First-principles data

When Cu<sub>2</sub>WS<sub>4</sub> (P-42m, no. 111) (-1.5% isotropic strain within the (001) plane) is calculated with PBE0, the theoretical bandgap energy is 2.83 eV. Measurements on Cu2WS4 (I-42m) find an optical gap of 2.1 eV (roughly, at an unstated temperature, by diffuse reflectance, on a powder).

When MoN (P6<sub>3</sub>/mmc, no. 194) (-2.4% isotropic strain within the (0001) plane) is calculated with PBEsol, the theoretical bandgap energy is 0.00 eV. In the lab, unstrained MoN (P63mc) shows a band gap of 0 eV (a metal, no gap).

When ordered Si<sub>2.5</sub>Ge<sub>1.5</sub>C (I-4m2, no. 119) (+2% isotropic strain within the (001) plane) is calculated with PBE, the theoretical bandgap energy is 0.00 eV.

We ran PBEsol on Mg<sub>2</sub>Cd<sub>2</sub>SeTe<sub>3</sub> (Cm, no. 8) (+0.8% axial strain in the [001] direction) and found that its theoretical bandgap energy is 1.22 eV.

We ran r2SCAN on TeMoO<sub>6</sub> (P4/mbm, no. 127) (at p = 10 GPa) and found that its theoretical bandgap energy is 0.85 eV.

When a two-dimensional structure of IrO<sub>2</sub> (isotropic in-plane strain of +2%) is calculated with r2SCAN, the theoretical bandgap energy is 0.00 eV.

When CdZnSeS (Pmm2, no. 25) (-3% isotropic strain within the (001) plane) is calculated with PBE, the theoretical bandgap energy is 0.83 eV. Experiment gives Cd0.5Zn0.5S0.5Se0.5 (wurtzite, P63mc) a band gap of 2.45 eV (film, 300 K, optical transmission).

We ran WC on BaTiO3 (Amm2) (-2.4% uniaxial strain along [100]) and found that its theoretical bandgap energy is 2.51 eV. When unstrained BaTiO3 (perovskite, P4mm) is measured, the band gap is 3.3 eV (approximate).

When GaAlAsSb (R3m, no. 160) (under +1.5% shear between [1-100] and [11-20]) is calculated with HSE06@PBE, the theoretical bandgap energy is 0.99 eV.

When FeSeS (Pmn2<sub>1</sub>, no. 31) (-2.4% isotropic strain within the (100) plane) is calculated with GW (G0W0@PBEsol), the theoretical bandgap energy is 0.75 eV.

We ran PBE on PdCuSn<sub>8</sub> (C222, no. 21) and found that its theoretical bandgap energy is 0.00 eV.

When Y<sub>2</sub>Pd<sub>2</sub>Pb (P4/mbm, no. 127) is calculated with LDA (VWN), the theoretical bandgap energy is 0.00 eV.

We ran optB88-vdW on baddeleyite-type HfO<sub>2</sub> (-2% axial strain in the [001] direction) and found that its theoretical bandgap energy is 4.17 eV. Measurements on unstrained HfO2 (monoclinic, P21/c) find a band gap of 5.8 eV.

When La2RuCuSb4 (P-4m2) (-1% biaxial strain in the (100) plane) is calculated with PBEsol, the theoretical bandgap energy is 0.00 eV.

We ran LDA on chalcopyrite CuGaS<sub>2</sub> (I-42d, no. 122) and found that its theoretical bandgap energy is 0.50 eV. As measured, it has a band gap of 2.43 eV.

We ran GW (G0W0@PBE) on ordered Si<sub>0.75</sub>Sn<sub>0.25</sub> (P-4m2, no. 115) (+0.8% isotropic strain within the (001) plane) and found that its theoretical bandgap energy is 0.69 eV.

When Pt<sub>4</sub>Ni<sub>4</sub>Ge<sub>3</sub>Si<sub>5</sub> (Pm, no. 6) (+2.4% axial strain in the [010] direction) is calculated with PBEsol, the theoretical bandgap energy is 0.00 eV.

We ran HSE03 on IrS<sub>2</sub> (Pnma, no. 62) and found that its theoretical bandgap energy is 0.88 eV. Experiment gives it an optical gap of 0.9 eV (orthorhombic, polycrystal, p-type).

When LiAgClBr (P4/mmm, no. 123) (+1.2% isotropic strain within the (100) plane) is calculated with revTPSS, the theoretical bandgap energy is 1.23 eV.

We ran HSE06@PBE on K<sub>2</sub>BiNbO<sub>6</sub> (Fm-3m, no. 225) and found that its theoretical bandgap energy is 2.17 eV.

We ran r2SCAN+D4 on SrAl<sub>4</sub> (I4/mmm, no. 139) (+3% isotropic strain within the (110) plane) and found that its theoretical bandgap energy is 0.00 eV.

We ran revPBE on CoPt<sub>2</sub>Cu (P2/m, no. 10) and found that its theoretical bandgap energy is 0.00 eV.

When K2SeBr6 (Fm-3m) is calculated with r2SCAN, the theoretical bandgap energy is 1.87 eV.

When epsilon-FeSi (P2<sub>1</sub>3, no. 198) is calculated with PBEsol (remark: doubtful: the gap is so narrow that the bands may be crossed or inverted), the theoretical bandgap energy is 0.13 eV. Measurements on FeSi (P213) find a band gap of 0.06 eV (cubic, approximate, below 100 K; gap closes at higher temperature).

When Mg<sub>2</sub>CdZnO<sub>4</sub> (Pm, no. 6) is calculated with HSE06, the theoretical bandgap energy is 2.71 eV.

When LuYOsCu (F-43m, no. 216) (with the lattice vectors of LuYOsAg) is calculated with PBEsol, the theoretical bandgap energy is 0.00 eV.

When MgHgZn2S4 (P3m1) (-1.2% biaxial strain in the (0001) plane) is calculated with HSE06@PBE, the theoretical bandgap energy is 1.85 eV.

We ran revPBE+D3(BJ) on hexagonal HgO (P3121) and found that its theoretical bandgap energy is 1.18 eV. Experiment gives HgO (Pnma) a band gap of 2.19 eV (photoconductivity).

We ran rev-vdW-DF2 on Ga<sub>8</sub>Te<sub>2</sub>Se<sub>3</sub>S<sub>3</sub> (Cm, no. 8) and found that its theoretical bandgap energy is 0.69 eV.

When Co<sub>6</sub>PdGaN<sub>2</sub> (P4/mmm, no. 123) (under +1.5% shear between [110] and [001]) is calculated with PBEsol, the theoretical bandgap energy is 0.00 eV.

We ran HSE06@PBE on Sb<sub>2</sub>O<sub>3</sub> (P-3m1, no. 164) and found that its theoretical bandgap energy is 1.24 eV. In the lab, Sb2O3 (phase not stated) shows a band gap of 4.2 eV.

We ran LDA on Nb3MoSe6Te2 (Pm) and found that its theoretical bandgap energy is 0.00 eV.